Crystal & Symmetry & System & Functional & Remark & Result & experiment \\
\hline
C$_2$Si$_3$ & Imma & at 3 GPa & r2SCAN & - & a-axis lattice constant 3.157 Å; unit-cell parameter b 3.191 Å; unit-cell edge length c 23.95 Å; ρ$_{calc}$ 2.980 g/cc; average nearest-neighbour interatomic distance 1.880 Å; minimum first-shell coordination distance d$_{min}$ of Si 1.885 Å & - \\
ordered CaSe$_{0.8}$Te$_{0.2}$ & I4/m & - & GW (G0W0@r2SCAN) & - & computed band gap 3.76 eV & - \\
δ-Gd$_6$UO$_{12}$ & - & - & PBEsol & - & minimum optical phonon frequency ω$_{min}$ at the Γ point (imaginary modes negative) 86.19 cm⁻¹ & - \\
Fe$_5$CoZn$_2$ & Pbam & - & BEEF-vdW & - & density of states N(E) averaged over approximately E$_F$ ± 0.4 eV 0.684 states/eV per atom; spin polarisation of the electronic states near the Fermi level -47.68 %; largest on-site spin moment 2.550 μ_B & - \\
VCu2 & Cmcm & - & PBEsol & - & density of states N(E) averaged over approximately E$_F$ ± 0.4 eV 0.929 states/eV per atom & - \\
PtPd$_3$Fe$_4$ & I4/mmm & (110)-layered antiferromagnetic order & PBEsol & - & volume 13.2 Å^3/atom & - \\
HfZr$_2$NbS$_8$ & C222 & - & PBEsol+DMFT & - & computed band gap 0.00 eV & - \\
LiAg$_2$TaSe$_4$ & C2 & - & r2SCAN & - & volume 27.1 Å^3/atom & - \\
IrCo$_2$Ni$_2$Si$_{10}$ & R3m & - & MACE-MPA-0 (machine-learned potential) & - & K$_0$ 180 GPa & - \\
Zn$_2$Hg$_2$STe$_3$ & P3m1 & - & PBEsol & without LO-TO splitting & highest phonon wavenumber at q = 0 (without LO–TO splitting) 293 cm⁻¹ & - \\
Cu2GaAlO4 & P-3m1 & +1.6% biaxial strain in the (0001) plane, other dimensions held & PBE0 & - & computed band gap 3.08 eV & unstrained CuAl0.5Ga0.5O2 (alloy, R-3m): band gap = 2.84 eV (optical absorption) \\
MnLi$_4$Au & Cmmm & - & PBEsol+DMFT & not the ground state & computed band gap 0.00 eV & - \\
IrCu$_8$ & I4/mmm & - & SevenNet-l3i5 (machine-learned potential) & - & volume 12.3 Å^3/atom & - \\
Mn$_5$Ge & R32 & - & PBEsol & not the ground state & magnetization M 0.30 μB per atom & - \\
Zr$_4$C$_2$AsSe & P-6m2 & - & PET-MAD-S 1.6 (machine-learned potential) & without LO-TO splitting & highest phonon wavenumber at q = 0 (without LO–TO splitting) 506 cm⁻¹ & - \\
BaLaNiSbO$_6$ & Cm & at 8 GPa & r2SCAN & - & volume 12.4 Å^3/atom & - \\
Co2Ag2Ir3 & Cm & - & PBEsol+DMFT & - & largest lasting magnetic moment of any d shell in the paramagnetic regime 0.968 μ_B; largest instantaneous d-shell moment m$_{inst}$ 1.677 μ_B; quasiparticle mass enhancement 1/Z 1.819 & - \\
FeZnZr$_2$O$_6$ & R3 & - & r2SCAN & - & ρ$_{calc}$ 5.656 g/cc; average nearest-neighbour interatomic distance 2.049 Å; a-axis lattice constant 5.401 Å; unit-cell edge length c 13.93 Å; mean Zr-site bond distance (CN = 6) 2.117 Å & - \\
SrCu$_2$Se$_4$ & I4$_1$/a & +3.6% biaxial strain parallel to (001), zero out-of-plane strain & PET-OMat-S (machine-learned potential) & - & elastic strain energy 18.40 meV/atom; mean in-plane normal stress in the tension-positive convention 2.993 GPa & - \\
Pb2FeTaO6 & P4/mmm & - & HSE06 & not the ground state & largest on-site spin moment 4.258 μ_B & Pb2FeTaO6 (alloy, R3m): ordered moment = 3.08 μB (for Fe, 10 K, neutron powder diffraction) \\
C11b Ti$_2$Pd & - & +1.5% [001] uniaxial strain & PBEsol & - & density of states N(E) averaged over approximately E$_F$ ± 0.2 eV 0.644 states/eV per atom; mean carrier speed at the Fermi energy 4.111 10⁵ m/s; elastic strain energy 0.819 meV/atom; uniaxial stress σ (positive in tension) 1.167 GPa & - \\
Kr & Fm-3m & at 4 GPa & BEEF-vdW & - & volume 36.0 Å^3/atom & - \\
SrAu$_2$F$_{12}$ & P-4m2 & - & SG4 & - & effective mass of electrons 1.80 m0 & - \\
Mg$_2$BeCd$_3$Te$_6$ & P3m1 & -1% (0001) biaxial strain & PET-MAD-S 1.6 (machine-learned potential) & - & volume 32.2 Å^3/atom & - \\
C$_4$N$_5$S$_3$ & P-1 & at 1.5 GPa & r2SCAN+D3(BJ) & - & density of states N(E) averaged over approximately E$_F$ ± 0.4 eV 0.166 states/eV per atom & - \\
BaMg2Si2O7 & C2/c & -2% uniaxial strain along [100] & rigid-ion Morse (force field) & - & elastic strain energy 1.101 meV/atom; uniaxial stress σ (positive in tension) -1.327 GPa & - \\
Ga4TeSe3 & P63mc & +1.5% uniaxial strain along [1-100] & rev-vdW-DF2 & - & volume 26.5 Å^3/atom & - \\
Rb$_2$CaMgSb$_2$ & I4mm & - & N12 & - & effective mass of electrons 0.14 m0 & - \\
CrRuCo$_4$Al$_2$ & R-3m & - & PBEsol+DMFT & - & largest lasting magnetic moment of any d shell in the paramagnetic regime 2.673 μ_B; largest instantaneous d-shell moment m$_{inst}$ 3.145 μ_B & - \\
Mg$_3$CdN$_2$O & P4/mmm & - & CHGNet 0.3.0 (machine-learned potential) & - & minimum optical phonon frequency ω$_{min}$ at the Γ point (imaginary modes negative) -54.90 cm⁻¹ & - \\
C$_6$H$_2$Br$_2$N$_2$O & P2$_1$2$_1$2$_1$ & at 1 GPa & HSE12s & - & computed min. direct gap 2.672 eV & - \\
Fe$_3$Co$_3$Pt$_2$Ni$_2$ & P4mm & - & MACE-MPA-0 (machine-learned potential) & - & formation enthalpy -0.06 eV per atom & - \\